Simulation summary

Q: What does r2SCAN+rVV10 give for BaAg2GeS4 (I222, No. 23)?
A: The heat of formation is -0.9 eV per atom.

Task: estimate the r2SCAN result for the (210) face of TlBa2TaO6 (Fm-3m, No. 225).
Answer: E_surf 1.1 J/m2

Task: estimate the r2SCAN result for Sr23CdSi8O40 (P4, No. 75).
Answer: V/N 15 Å³ per atom

Q: What does PBE0 give for Ca2LaMg2Ge2O8(AsO4) (I41/acd)?
A: The theoretical E_g^dir is 5.77 eV, the density ρ is 4.62 g/cm3 and the E_compound − E_competing phases is 11 meV per atom.

Task: estimate the r2SCAN+rVV10 result for RaB2O4 (R-3, No. 148).
Answer: magnetic moment 0.0 μB/atom

Q: What does r2SCAN give for CaCu3Pt3O8 (R3)?
A: The heat of formation is -1.0 eV per atom.

In the lab, MgV2O6 (C2/m) shows a volume of 11.28 Å³/atom (diffraction).
Q: What does r2SCAN give for brannerite-type MgV2O6 (C2/m)?
A: The V/N is 11 Å³ per atom.

Q: What does r2SCAN+rVV10 give for Rb6AlSb3 (P21/m, No. 11)?
A: The modulus of rigidity (G) is 8 GPa and the E is 21 GPa.

Q: What does r2SCAN+rVV10 give for Mg2ScSbN4 (C2/c, No. 15)?
A: The magnetic moment is 0.0 μB/atom.

Task: estimate the r2SCAN result for the (221) surface of Mo2ZnSi2 (P4/mbm).
Answer: E_surf 1.9 J/m2

Q: What does r2SCAN give for Hf3N4 (Pnma)?
A: The heat of formation is -1.8 eV per atom.

Task: estimate the r2SCAN result for NaCaPt6Au2B2 (P6/mmm, No. 191).
Answer: heat of formation -0.6 eV per atom

Task: estimate the r2SCAN+rVV10 result for a neutral Vac_Cd center in HgCd2TeSe2 (Cc, No. 9) (Cd-rich).
Answer: defect formation enthalpy ΔH_f 2.8 eV

Q: What does r2SCAN give for the (110) face of Y2NiRhBi2 (P-4m2, No. 115) (no spin)?
A: The E_surf is 1.1 J/m2.

Q: What does r2SCAN give for the (131) face of YRhO3 (Cmcm, No. 63) (remark: may be polar)?
A: The E_surf is 1.9 J/m2.

Task: estimate the r2SCAN result for pseudowollastonite-type barium germanate.
Answer: V/N 18 Å³ per atom

Q: What does r2SCAN+rVV10 give for Si3As4Te12 (I-43d)?
A: The heat of formation is 0.1 eV per atom.

Task: estimate the r2SCAN+rVV10 result for HfZr2Se2 (I4/mmm).
Answer: bulk modulus 71 GPa

Q: What does r2SCAN give for Lu3Cu2ZnN (Fd-3m, No. 227)?
A: The V/N is 16 Å³ per atom.

Task: estimate the r2SCAN+rVV10 result for TlSrCl3 (Pnma).
Answer: density ρ 4.25 g/cm3 and cohesion energy 3.85 eV per atom

Q: What does r2SCAN give for TiMo2P (I-42m, No. 121)?
A: The V/N is 15 Å³ per atom.

Task: estimate the PBEsol result for the (111) face of A15 Mo3Al.
Answer: work function φ 4.2 eV

Q: What does r2SCAN give for the (110) face of TaW2Co2NiB3 (P21/c, No. 14) (no spin)?
A: The work function φ is 4.8 eV.

Task: estimate the r2SCAN result for Ir2Pt2Cu (P-3m1, No. 164).
Answer: V/N 14 Å³ per atom

Q: What does r2SCAN give for FePt2Be (P4/mmm, No. 123)?
A: The density ρ is 14.96 g/cm3, the E_compound − E_competing phases is -2 meV per atom, the cohesion energy is 5.52 eV per atom and the density of states at the Fermi energy is 0.34 per eV per atom.

Q: What does r2SCAN+rVV10 give for Th3Co3Sb4 (I-43d, No. 220)?
A: The magnetic moment is 0.3 μB/atom.

Q: What does HSE06 with spin-orbit coupling where it matters, at 300 K give for Mg2ZnBeTe4 (Pc, No. 7) (carriers: holes)?
A: The HSE06 hole DOS mass is 0.65 mₑ.

Task: estimate the r2SCAN+rVV10 result for Al19VTe10S20 (P1).
Answer: bulk modulus 32 GPa

Task: estimate the G0W0@r2SCAN (with r2SCAN's spin-orbit coupling added) result for Cd2SiS4 (Fd-3m, No. 227).
Answer: theoretical direct bandgap E_g,dir (G0W0 with SOC) 1.74 eV and lowest direct bandgap relative to the fundamental bandgap (one-shot GW with spin-orbit interaction) 0.00 eV

Q: What does r2SCAN+rVV10 give for Mg3HgSe4 (Pmn21, No. 31)?
A: The density ρ is 4.58 g/cm3, the E_compound − E_competing phases is 26 meV per atom and the cohesion energy is 3.26 eV per atom.

Task: estimate the r2SCAN+rVV10 result for SrCu2TiS4 (Ama2).
Answer: density ρ 3.90 g/cm3 and cohesion energy 4.71 eV per atom

Task: estimate the HSE06 result for LuCuO2 (R-3m, No. 166).
Answer: V/N 15 Å³ per atom